DFT results

crystal  space group  case  experiment  theory  remark  result
defect chalcopyrite zinc gallium telluride (102)  -  against: TiO2  -  r2SCAN+rVV10  -  depth of the valence band maximum below the vacuum level in semilocal DFT 5.47 eV; EA (semi-local DFT) 4.09 eV
Sc$_4$Sn$_2$C  I4/mmm, tetragonal  -  -  PBEsol  -  volume per atom 20.5 A^3/atom
YAcS$_2$  R$\bar{3}$m, rhombohedral  temperature: 1200  -  PET-MAD, by classical dynamics at 300 K  -  linear expansion coefficient α at room temperature from uMLIP molecular dynamics 11.4 ppm/K
ScNbSb  Cmcm, orthorhombic  -  -  r2SCAN+rVV10  -  calculated density 6.59 g/cm^3; cohesive energy (E$_{coh}$) 5.30 eV per atom; N(E$_F$) 0.542 per eV per atom
Na$_3$ScBr$_6$  P2$_1$/c, monoclinic  ion: Na, by: vacancy  -  the learned potential PET-MAD (on structures that it relaxed and DFT didn't)  -  E$_m$ for Na vacancy migration (ML potential) 0.54 eV; E$_m$(V_Na) for 3D percolation (MLIP) 0.54 eV
Si: silicon with 1 C added and 3 Si removed, in charge state −2, structure caa1a2  -  -  -  r2SCAN  -  ΔE vs. initial structure -2.01 eV
rhodium tribromide  C2/m, monoclinic  -  -  HSE06  -  theoretical smallest direct band-gap energy E$_g$,dir 2.64 eV
zircon-type erbium orthophosphate  -  -  -  r2SCAN  4f levels left out  theoretical band-gap energy 6.95 eV
La$_3$Ni$_4$  R$\bar{3}$m, rhombohedral  -  -  PBE  -  volume per atom 23.5 A^3/atom
Ba$_3$Cu$_2$Au$_2$  Immm, orthorhombic  -  -  PBE  -  magnetic moment per atom 0.00 μB/atom
LaGa2  I41/amd  (112) surface  -  r2SCAN  -  work function 3.59 eV
Ir$_2$Zn$_2$B  Amm2, orthorhombic  -  Ir2Zn2B (Cmcm): volume 12.73 Å³/atom (diffraction)  r2SCAN  -  volume per atom 12.4 A^3/atom